Simulation summary

Calculations on orthorhombic Hf1 Nb1 O8 Zr2 [Pmm2] (+3% uniaxial deformation along [100]) with PBEsol yield a unit cell dimension a of 3.668 Å, a b of 3.505 Å, a cell parameter along the c axis of 10.19 Å, a D_calc of 7.373 g/cc, an average nearest-neighbor distance ⟨dNN⟩ of 2.059 Å and a distance from hafnium to the closest atom in its first coordination shell of 2.046 Å. With PBE, we obtain for WMoN2 [Imm2] (+3.6% biaxial strain in the (001) plane) a unit cell dimension a of 2.974 Å, a b of 5.957 Å, a cell parameter along the c axis of 4.862 Å, a D_calc of 11.87 g/cc, an average nearest-neighbor distance ⟨dNN⟩ of 2.189 Å and a distance from tungsten to the closest atom in its first coordination shell of 2.224 Å. Calculations on cubic double perovskite CoPb₂TeO₆ with PBE (remark: not the ground state) yield a unit cell dimension a of 8.078 Å, a D_calc of 8.782 g/cc, an average nearest-neighbor distance ⟨dNN⟩ of 2.150 Å, a distance from lead to the closest atom in its first coordination shell of 2.857 Å and a maximum first-shell bond length around lead of 2.857 Å. In experiments on CoPb2TeO6 (Fm-3m), a = 8.005 Å (diffraction) and the density is 8.994 g/cm³ (cubic, single crystal, X-ray density from cell). With PBEsol, we obtain for In7P5As2 [R3m] a unit cell dimension a of 4.199 Å, a cell parameter along the c axis of 72.01 Å, a D_calc of 5.021 g/cc, an average nearest-neighbor distance ⟨dNN⟩ of 2.560 Å, a distance from phosphorus to the closest atom in its first coordination shell of 2.545 Å and a maximum first-shell bond length around phosphorus of 2.561 Å. Calculations on trigonal Cd1 Hg1 Mg1 Se3 [P3m1] ((11-20) biaxial strain, ε = +0.8%) with r2SCAN yield a unit cell dimension a of 4.330 Å, a cell parameter along the c axis of 10.60 Å, a D_calc of 5.584 g/cc, an average nearest-neighbor distance ⟨dNN⟩ of 2.628 Å, a distance from cadmium to the closest atom in its first coordination shell of 2.657 Å and a maximum first-shell bond length around cadmium of 2.666 Å. With PBE+U, we obtain for orthorhombic Co6 K2 O7 [Pnnm] a unit cell dimension a of 10.87 Å, a b of 11.01 Å and a cell parameter along the c axis of 3.375 Å. With PBE+D3(BJ), we obtain for Bi3TeSe2 [P-3m1] (+1.5% biaxial strain in the (0001) plane) a unit cell dimension a of 4.357 Å, a cell parameter along the c axis of 22.48 Å, a D_calc of 8.200 g/cc, an average nearest-neighbor distance ⟨dNN⟩ of 2.982 Å, a distance from bismuth to the closest atom in its first coordination shell of 2.898 Å and a maximum first-shell bond length around bismuth of 3.392 Å. In experiments on unstrained Bi3TeSe2 (telluronevskite, P-3m1), a = 4.264, c = 23.25 Å. With PBEsol, we obtain for monoclinic Sb2 Se1 Te2 [C2/m] a unit cell dimension a of 19.83 Å, a b of 4.188 Å, a cell parameter along the c axis of 7.241 Å, a D_calc of 6.442 g/cc, an average nearest-neighbor distance ⟨dNN⟩ of 2.893 Å and a β (conventional cell) of 97.97 °. With PBE, we obtain for trigonal Lu1 O6 Sc1 Y2 [P3m1] a unit cell dimension a of 3.584 Å, a cell parameter along the c axis of 11.58 Å, a D_calc of 6.366 g/cc, an average nearest-neighbor distance ⟨dNN⟩ of 2.219 Å, a distance from yttrium to the closest atom in its first coordination shell of 2.156 Å and a maximum first-shell bond length around yttrium of 2.591 Å. With PBE+D3(BJ), we obtain for monoclinic InSe (+2.25% uniaxial deformation along [010]) a unit cell dimension a of 11.87 Å, a b of 4.233 Å, a cell parameter along the c axis of 4.416 Å, a D_calc of 6.187 g/cc, an average nearest-neighbor distance ⟨dNN⟩ of 2.683 Å and a distance from selenium to the closest atom in its first coordination shell of 2.683 Å. Experiment gives unstrained InSe (rhombohedral, R3m) a density of 5.59 g/cm³. With PBEsol, we obtain for SrVSb2 [I4/mmm] (+1% biaxial strain in the (110) plane) a unit cell dimension a of 4.195 Å, a cell parameter along the c axis of 23.93 Å, a D_calc of 6.027 g/cc, an average nearest-neighbor distance ⟨dNN⟩ of 2.920 Å, a distance from antimony to the closest atom in its first coordination shell of 2.721 Å and a maximum first-shell bond length around antimony of 2.991 Å. Calculations on trigonal Al2 In1 O6 Sc1 [P-3m1] with PBEsol yield a unit cell dimension a of 3.240 Å, a cell parameter along the c axis of 11.70 Å, a D_calc of 4.836 g/cc, an average nearest-neighbor distance ⟨dNN⟩ of 1.925 Å, a distance from aluminum to the closest atom in its first coordination shell of 1.860 Å and a maximum first-shell bond length around aluminum of 1.888 Å.